Calculated properties

compound & symmetry & system & functional & remark & result & experimental value \\
\hline
SrSb & C2/m & - & the learned potential PET-MAD, at its own relaxed structure and not DFT's & - & volume V after geometry optimisation with a machine-learned force field 35.04 Å³/atom; ML-potential energy of formation for structures optimised with the same potential -1.100 eV atom⁻¹; MLIP energy above competing phases (MLIP-relaxed structures) 60 meV atom⁻¹ & - \\
Al2As3F15 & P31m & - & DFT-r2SCAN & - & volume per atom 17.6 Å³/atom & - \\
Os₄NiVSc₂B₂ & P4/mbm & - & DFT-PBEsol & - & modulus of rigidity 141 GPa; Young's modulus 359 GPa & - \\
wurtzite-derived BeCN₂ & - & - & AFQMC on cohesion (against r2SCAN) & - & change in cohesive energy on going from DFT to auxiliary-field QMC -0.03 eV atom⁻¹ & - \\
SbSiTe3 & R-3 & - & SCAN & - & calculated smallest direct gap 0.72 eV & band gap 0.6 eV (powder, optical absorption edge) \\
As2Te3 & P21/c & - & G0W0 from r2SCAN (with r2SCAN's spin-orbit coupling added) & - & calculated G0W0+SOC direct band gap 1.38 eV; calculated G0W0+SOC direct–fundamental gap difference 0.14 eV & - \\
V₂GaInO₆ & P6̄m2 & - & r2SCAN+U & the magnetic order is undecided & largest atom-resolved magnetic moment 1.66 μB; saturation magnetization 0.41 T; lowest energy among non-FM spin configurations, referenced to FM 0.0 meV per magnetic atom & - \\
Pd₂Fe₂Ca₃As₄ & C2/m & - & DFT-r2SCAN & - & volume per atom 19.4 Å³/atom & - \\
CuW & P1̄ & - & DFT-r2SCAN & - & enthalpy of formation 0.07 eV atom⁻¹ & - \\
VP₂O₇ & Pbca & - & r2SCAN+U & - & net magnetization 0.10 μB/atom & - \\
Sn₃Si & P1̄ & - & DFT-r2SCAN & - & mass per unit volume 5.12 g/cm³; ΔE vs. competing phases 65 meV atom⁻¹; cohesion energy 3.55 eV atom⁻¹; Fermi-level density of states 0.11 per eV per atom & - \\
CrTi₃C & P4/mmm & - & DFT-r2SCAN & the magnetic order is undecided & largest atom-resolved magnetic moment 2.00 μB; saturation magnetization 0.14 T; modulus of the electron spin polarization P(E_F) 43 %; lowest energy among non-FM spin configurations, referenced to FM 1 meV per magnetic atom & - \\
VTi₂N₃ & P2/c & - & DFT-r2SCAN & - & mass per unit volume 5.59 g/cm³; ΔE vs. competing phases 27 meV atom⁻¹; cohesion energy 6.45 eV atom⁻¹; Fermi-level density of states 0.37 per eV per atom & - \\
Ru₂CrMg₃ & I4̄m2 & - & DFT-r2SCAN & - & net magnetization 0.00 μB/atom & - \\
MgO & Fm3̄m & - & derived from diffusion Monte Carlo on cohesion (with LDA's fixed nodes) and from the RPA on formation and cohesion (on r2SCAN's orbitals) & - & cohesive energy missed by the RPA 0.16 eV atom⁻¹ & - \\
TiAlSc₁₆Fe₃Cu₁₅O₃₈N & P3 & - & r2SCAN+U & the magnetic order is undecided & net magnetization 0.07 μB/atom & - \\
Ga₃Mn₂ (103) surface & P4/mmm & - & DFT-r2SCAN & - & work function Φ 4.56 eV & - \\
Ruddlesden-Popper Zr₂Ba₃S₇ & P4₂/mnm & - & r2SCAN+rVV10 & - & volume per atom 26.6 Å³/atom & volume 26.32 Å³/atom (153 K, diffraction) \\
Mg₄La₃Sb₅O₂₁ (11̄0) surface & P1 & - & DFT-r2SCAN & may be polar & surface formation energy 1.29 J m⁻² & - \\
Ag₂NiCr & I4/mmm & - & DFT-r2SCAN & - & largest atom-resolved magnetic moment 2.89 μB; saturation magnetization 0.00 T; modulus of the electron spin polarization P(E_F) 0.00 %; lowest energy among non-FM spin configurations, referenced to FM -354 meV per magnetic atom & - \\
V₃Se₅ & C2/c & - & r2SCAN+rVV10 & - & largest atom-resolved magnetic moment 1.91 μB; saturation magnetization 0.36 T; modulus of the electron spin polarization P(E_F) 100 %; lowest energy among non-FM spin configurations, referenced to FM 6 meV per magnetic atom & - \\
CrMoB₄ & R3̄m & j: 0.6, double counting: fixed, bands: r2scan, kelvin: 600 & r2SCAN+DMFT at 600 K with J = 0.6 eV and a fixed double counting & - & magnetic-ion character at the poorer band edge in DMFT, set to 0 if gapless or if a wide band determines the gap 0.00 % & - \\
RbN2 & Immm & - & DFT-r2SCAN & - & mass per unit volume 2.90 g/cm³; cohesion energy 3.64 eV atom⁻¹; Fermi-level density of states 0.413 per eV per atom & - \\
InBiS₂ & P2₁/m & - & HSE06 with spin-orbit coupling & - & calculated band gap 0.00 eV & - \\